Calculated properties

Compound; Symmetry; Case; Functional; Remark; Highest zone-center phonon frequency [cm⁻¹]; experiment
F3 Mg3 N1; Pm-3m; -; PBE; without LO-TO splitting; 559; -
TaGaN2; P3m1; -; PBEsol; without LO-TO splitting; 609; -
PtCuAl2 intermetallic; P2/m; -; EAM (force field); "doubtful: it relaxed to a cell whose proportions differ from the given one's by over 8%; without LO-TO splitting"; 349; -
tantalum vanadium carbide Ta3VC2; P3m1; -; PET-OMat-S (machine-learned potential); without LO-TO splitting; 644; -
CaF2-type platinum dialuminide; -; -; r²SCAN; without LO-TO splitting; 297; -
ordered Cd0.5Zn0.5O; P-4m2; -; PET-OMAD-S (machine-learned potential); without LO-TO splitting; 491; -
GaAl2As3; I-4m2; -; PBEsol; without LO-TO splitting; 383; -
HfTiC; Cmmm; -; PBEsol; without LO-TO splitting; 664; -
gallium aluminum nitride GaAl2N3; I-4m2; -; PBEsol; without LO-TO splitting; 765; -
GaF3 (gallium fluoride); R-3c; -; PBEsol; without LO-TO splitting; 641; -
cristobalite-type boron phosphate; I-4; -; PET-OMAD-S (machine-learned potential); without LO-TO splitting; 1090; -
MgZnSe2; R-3m; -; PBEsol; without LO-TO splitting; 269; -
sulvanite-type copper tantalum telluride; -; -; PBEsol; without LO-TO splitting; 225; -
zinc-blende gallium antimonide; F-43m; -; PET-OMAD-S (machine-learned potential); without LO-TO splitting; 214; highest zone-centre phonon = 225.6 cm⁻¹ (zinc blende, Raman scattering)
C1 N2 Nb2 Ta1; P-6m2; -; PET-MAD-S 1.6 (machine-learned potential); without LO-TO splitting; 724; -
Heusler LiAg2Sn; -; -; r²SCAN; without LO-TO splitting; 273; -
rhombohedral yttrium oxyfluoride; R-3m; at 2.5 GPa; SevenNet-0 (machine-learned potential); without LO-TO splitting; 459; -
Heusler MgNi2Sn; -; -; PET-OMAD-S (machine-learned potential); without LO-TO splitting; 288; -
Zr2Ag intermetallic; I4/mmm; -; PET-OMat-S (machine-learned potential); without LO-TO splitting; 193; -
TiAgAl2 intermetallic; P4/mmm; -; MACE-MPA-0 (machine-learned potential); without LO-TO splitting; 304; -
TiCuIrAl intermetallic; F-43m; -; LDA; without LO-TO splitting; 311; -
TaRuRhAl intermetallic; P4mm; -; PBEsol; without LO-TO splitting; 341; -
CoAl3 intermetallic; P4/mmm; -; PBEsol; without LO-TO splitting; 319; -
Al1 As1 Ga2 P2; I-4m2; -; PET-OMAD-S (machine-learned potential); without LO-TO splitting; 427; -